TiPdGe (P-62m): calculated and measured properties

### Lattice constant c
| source | value | notes |
|---|---|---|
| expt. | 3.7 Å | 293 K, diffraction |
| DFT (PBEsol) | 3.687 Å | calculated |
| DFT (PBE) | 3.726 Å | calculated |
| r2SCAN meta-GGA | 3.716 Å | calculated |

### Volume
| source | value | notes |
|---|---|---|
| expt. | 15.52 Å³/atom | 293 K, diffraction |
| HSEsol | 15.03 Å³/atom | calculated |
| HSE06 hybrid DFT | 15.42 Å³/atom | calculated |
| vdW-DF3-opt2 | 15.48 Å³/atom | calculated |
| r2SCAN meta-GGA | 15.54 Å³/atom | calculated |
| DFT-LDA | 14.95 Å³/atom | calculated |
| AM05 | 15.23 Å³/atom | calculated |
| SevenNet-l3i5 (machine-learned potential) | 15.9 Å³/atom | calculated |
| HSE03 | 15.46 Å³/atom | calculated |
| PET-OMAD-S (machine-learned potential) | 15.23 Å³/atom | calculated |
| rev-vdW-DF2 | 15.56 Å³/atom | calculated |
| DFT (PBE) | 15.85 Å³/atom | calculated |
| DFT (PBEsol) | 15.25 Å³/atom | calculated |
| r2SCAN-L | 15.74 Å³/atom | calculated |
| MS-PBEl | 15.49 Å³/atom | calculated |

### Lattice constant a
| source | value | notes |
|---|---|---|
| expt. | 6.603 Å | X-ray diffraction |
| DFT (PBE) | 6.65 Å | calculated |
| r2SCAN meta-GGA | 6.594 Å | calculated |
| DFT (PBEsol) | 6.554 Å | calculated |